Simulation summary

Ge2NBr (Pmn21, no. 31), 2D form, 2-layer slab; PBE0@PBE; calculated E_g (direct) 2.308 eV
lead tin bromide (PbSnBr4) (C2/m, no. 12); GLLB-SC; calculated E_g (direct) 3.821 eV
(001)-oriented rock salt RbCl surface, 9.8 Å thick film; DFT-HSE06; calculated E_g (direct) 5.959 eV [experiment: bulk RbCl (Fm-3m): band gap = 8.5 eV]
ordered Ga0.5Al0.5N (P4/mmm, no. 123); HSE06@PBE; calculated E_g (direct) 3.459 eV
SiGe (P3m1), (11-20) surface, 3.9 Å film, hydrogen-capped; HSE06@PBE; calculated E_g (direct) 2.830 eV
hafnium zirconium sulfide (Hf2ZrS6) (C2/m, no. 12), 2D form, 1-layer slab; DFT (LDA); calculated E_g (direct) 1.092 eV
CuPt-ordered InP0.5As0.5 (R3m, no. 160); PW91 (remark: doubtful: the gap is so narrow that the bands may be crossed or inverted); calculated E_g (direct) 0.019 eV
Si3N4, (0001) surface slab, ~7 Å thick; HSE06@PBE; calculated E_g (direct) 3.337 eV
SnSSe (Pm); HSE06@PBE; calculated E_g (direct) 1.613 eV
BN (Fmm2, no. 42), 2D form, 4-layer slab; rev-vdW-DF2; calculated E_g (direct) 4.047 eV [experiment: BN (hexagonal (layered), P63/mmc): smallest direct gap = 6.42 eV (film, 300 K, photocurrent excitation spectroscopy)]
tantalum vanadium oxide (TaVO5) (P21/m, no. 11), (001) face, 12.4 Å thick film; DFT-HSE06; calculated E_g (direct) 2.181 eV
ordered LiTa0.5Nb0.5O3 (Amm2, no. 38); DFT (LDA); calculated E_g (direct) 3.387 eV
strontium cerium oxide (SrCeO3) (P3m1, no. 156); DFT-PBE; calculated E_g (direct) 1.940 eV
(100)-oriented ordered AlP0.8As0.2 surface (Imm2, no. 44), 7.8 Å thick film; HSE06@PBE; calculated E_g (direct) 2.203 eV
cubic BAs (F-43m, no. 216); HSE06@PBE; calculated E_g (direct) 4.071 eV [experiment: smallest direct gap = 4.12 eV (zinc blende, 300 K, spectroscopic ellipsometry)]
(110)-oriented body-centered tetragonal ZnO surface, 17.6 Å thick film; HSE06@PBE; calculated E_g (direct) 2.626 eV [experiment: bulk ZnO (hexagonal, P63mc): band gap = 3.3 eV]
K2Au2GeSe4, (010) film, about 10 Å thick (on the ordered crystal's own axes), with Te for the outermost Se; PW91; calculated E_g (direct) 1.327 eV
ordered Sc0.5In0.5N (P4/mmm, no. 123); WC; calculated E_g (direct) 0.642 eV
MoSSe (Cm, no. 8); HSE06@PBE; calculated E_g (direct) 1.951 eV
ordered W0.5Mo0.5Te2 (C2/m, no. 12), 2D form, 2-layer slab; HSE06@PBE; calculated E_g (direct) 1.523 eV
ordered GaTe0.5Se0.5 (P63mc, no. 186), 2D form, 2-layer slab; HSE06@PBE; calculated E_g (direct) 1.595 eV [experiment: GaTe0.5Se0.5 (alloy, monoclinic, C2/m): band gap = 1.8 eV (nanostructure, photoluminescence)]
ordered MgSe0.4Te0.6 (C2/m, no. 12); DFT-PBE; calculated E_g (direct) 0.898 eV
LiI, (110) film, about 10 Å thick; DFT-PBEsol; calculated E_g (direct) 3.579 eV
(11-20)-oriented wurtzite CdTe surface, 9.2 Å thick film; DFT-HSE06; calculated E_g (direct) 2.484 eV [experiment: CdTe (P63mc): band gap = 1.47 eV (film, UV-Vis absorption)]
(11-20)-oriented Ca2NH surface (P-3m1, no. 164), 5.3 Å thick film; DFT-HSE06; calculated E_g (direct) 1.268 eV
PbGeO2 (Pc, no. 7); DFT (LDA); calculated E_g (direct) 2.256 eV
ZrSSe (P3m1, no. 156), 2D form, 2-layer slab; HSE06@PBE; calculated E_g (direct) 2.259 eV
CaZrO3 (P3m1), (11-20) surface, 3.5 Å film; HSE06@PBE; calculated E_g (direct) 5.275 eV
Sc2BiSbSe4Te2 (Cm, no. 8); LAK; calculated E_g (direct) 0.723 eV
KI (Pm-3m), (110) surface, 15.4 Å film; DFT-PBE; calculated E_g (direct) 3.032 eV [experiment: bulk KI (rock salt, Fm-3m): band gap = 6.34 eV (mostly low-temperature values)]
(010)-oriented ordered Ga0.25Al0.75As surface (Cm, no. 8), 9.9 Å thick film; HSE06@PBE; calculated E_g (direct) 2.393 eV [experiment: bulk Ga0.25Al0.75As (alloy, F-43m): smallest direct gap = 2.42 eV (300 K, Schottky barrier photoresponse)]
ordered GaSe0.25S0.75 (Cm, no. 8), 2D form, 1-layer slab; PBE0@PBE; calculated E_g (direct) 4.058 eV